Computed values

Within PET-OMat-S (machine-learned potential), Hg4SSe2Te (space group I-42m) is found to have a GH of 13.43 GPa, a Hill-averaged Young's modulus of 36.25 GPa, an elastic constant C11 of 49.92 GPa, an elastic constant C12 of 35.93 GPa, an elastic constant C13 of 35.29 GPa and an elastic constant C33 of 49.30 GPa.
Within r2SCAN-L, CuAgZnSiSe4 (space group I-4) is found to have a formation energy per atom of -0.40 eV atom⁻¹.
Within r2SCAN+SOC, Sr2Ag3In (space group Cm) is found to have a formation energy per atom of -0.35 eV atom⁻¹.
Within rVV10, PNO2H6 (space group C2/m) is found to have a ρ of 1.567 g cm⁻³, a mean distance to the closest neighbouring atom of 1.413 Å, a lattice constant a of 7.490 Å, a length of lattice vector b of 5.294 Å, a c-axis length of 4.540 Å and a β angle of the conventional unit cell of 102.1 °. When PNO2H6 (Cmme) is measured, the density is 1.634 g/cm³ (298 K).
YScCS (space group P63mc) was studied in PET-MAD-S 1.6 (machine-learned potential), where its elastic constant C44 equals 78.23 GPa, its Poisson's ratio from the Hill-averaged bulk and shear moduli equals 0.196, its aggregate compressional wave velocity VP equals 7.087 km/s, its aggregate shear-wave velocity VS equals 4.360 km/s and its θD^el equals 553.2 K.
TaAu2Al (space group P63/mmc) was studied in EAM (force field) (remark: doubtful: it relaxed to a cell whose proportions differ from the given one's by over 8%), where its GH equals 21.57 GPa, its Hill-averaged Young's modulus equals 60.62 GPa, its elastic constant C11 equals 126.8 GPa, its elastic constant C12 equals 83.63 GPa, its elastic constant C13 equals 86.70 GPa and its elastic constant C33 equals 224.1 GPa.
Within DFT (PBEsol), Sr2Pd3Ge (space group R-3m) is found to have a bulk modulus B of 89 GPa.
Within AM05, MnIr2Al3 (space group P4/mmm) is found to have a volume per atom of 13.0 Å³/atom.
Within PET-OMat-S (machine-learned potential), Ca3MgCu2 (space group P4/mmm) ((100) plane strained biaxially by +0.5%) is found to have an E(ε) − E(0) of 0.194 meV atom⁻¹ and an avg. in-plane stress (+ = tension) of 0.244 GPa.
Within DFT (PBEsol), Mn2SnS4 (space group Cmmm) is found to have a lowest q = 0 optical phonon frequency ν_opt (minus sign if imaginary) of 69.65 cm⁻¹.
Within DFT (r2SCAN), Zn2SO (space group P-4m2) is found to have a volume per atom of 15.3 Å³/atom.
Within DFT-LDA, K3MgCuBiO6 (space group C2) (remark: doubtful: the run may have ended in a false, metastable or unconverged electronic or spin state) is found to have a magnetization M of 0.00 μB/atom.
ScCu2GaO4 (space group P-3m1) ((0001) plane strained biaxially by +2.25%) was studied in DFT (r2SCAN), where its lowest q = 0 optical phonon frequency ν_opt (minus sign if imaginary) equals -32.82 cm⁻¹.
TiSi4TaC6 (space group P3m1) ((10-10) plane strained biaxially by -1.2%) was studied in DFT (r2SCAN) (remark: doubtful: the average over energy may be far from the value at the Fermi level itself, and can even change the other way), where its DOS near EF (about ±0.4 eV) equals 0.160 states/eV per atom.
AlBN2 (space group R3m) (under 1.5 GPa) was studied in PET-OMat-S (machine-learned potential), where its volume per atom equals 8.3 Å³/atom.
AlB3N2As2 (space group Cmm2) was studied in PET-MAD-S 1.6 (machine-learned potential), where its volume per atom equals 10.5 Å³/atom.
Within DFT (PBEsol), CrB-type CaSi (remark: without LO-TO splitting) is found to have a highest phonon wavenumber at q = 0 (without LO–TO splitting) of 382 cm⁻¹. Experiment gives CaSi (Cmcm) a highest zone-centre phonon of 355.9 cm⁻¹ (film, micro-Raman at room temperature).
Within DFT-LDA, Ti2Co2Cu (space group Immm) (at the lattice parameters of Ti2Co2Al) is found to have a DOS near EF (about ±0.2 eV) of 1.106 states/eV per atom.
ReAg8 (space group I4/mmm) (on the lattice of RePt8) was studied in optB86b-vdW+SOC, where its magnetization M equals 0.07 μB/atom.
AuPbAs (space group P3m1) was studied in r2SCAN+SOC, where its DOS near EF (about ±0.2 eV) equals 0.184 states/eV per atom.
Within hybrid DFT (HSE06), TaTi2W3 (space group Amm2) (remark: without LO-TO splitting) is found to have a highest phonon wavenumber at q = 0 (without LO–TO splitting) of 271 cm⁻¹.
CaLaCoGa (space group F-43m) was studied in DFT (PBEsol) (remark: not the ground state), where its calculated band gap equals 0.00 eV.
InGa4N3Sb2 (space group R3m) was studied in DFT (r2SCAN), where its formation energy per atom equals -0.03 eV atom⁻¹.
GaAlNP (space group Pmc21) (under 6 GPa) was studied in DFT (PBEsol), where its calculated band gap equals 0.19 eV.